DFT results

crystal & symmetry & theory & bulk modulus [GPa] & measured \\
\hline
MgGeO3 & Cm & PBEsol & 124 & MgGeO3 (ilmenite, R-3): bulk modulus 187 GPa \\